Formula  Space group  System  Theory  Remark  Result  lab value
black P  Cmce  N substituting for P, 1 in 24  LC-ωPBE  -  calculated largest energy gap near the Fermi level 4.903 eV; calculated energy gap between occupied and unoccupied states 4.903 eV  undoped P (black phosphorus, Cmce): band gap 0.3 eV (direct)
Na2YBiTe4  P2/m  Mg(Bi) center, 1 out of 4  DFT (PBEsol)  -  calculated largest energy gap near the Fermi level 1.562 eV; calculated energy gap between occupied and unoccupied states 0.000 eV  -
delafossite ScCuO2  R-3m  As(O) center, As doping level: 3.85%  DFT (r2SCAN)  -  calculated largest energy gap near the Fermi level 1.511 eV; calculated energy gap between occupied and unoccupied states 0.154 eV  undoped ScCuO2 (3-layer polytype, R-3m): optical gap 3.88 eV (powder, UV-vis absorption spectra)
HgGa2Se2Te2  C2  -  DD-r2SCANH  -  calculated largest energy gap near the Fermi level 1.605 eV; calculated energy gap between occupied and unoccupied states 1.605 eV  -
Ba2LaRuO6  P-1  -  PBE0  not the ground state; doubtful  calculated largest energy gap near the Fermi level 2.931 eV; calculated energy gap between occupied and unoccupied states 2.931 eV  -
chalcopyrite AgGaS2  -  Zr(Ga) center, Zr doping level: 10%  hybrid DFT (HSE06)  -  calculated largest energy gap near the Fermi level 1.750 eV; calculated energy gap between occupied and unoccupied states 0.500 eV; net μ_spin per cell 1 μB; maximum local spin moment 0.526 μB  undoped AgGaS2 (I-42d): band gap 2.62 eV (298 K)
ordered Ga0.875Al0.125Sb  Amm2  -  hybrid DFT (HSE06)  -  calculated largest energy gap near the Fermi level 0.769 eV; calculated energy gap between occupied and unoccupied states 0.769 eV  -
Bi2Al4O9  Pbam  Ti(Bi) center, 1 out of 4  DFT (PBEsol)  doubtful  calculated largest energy gap near the Fermi level 2.611 eV  -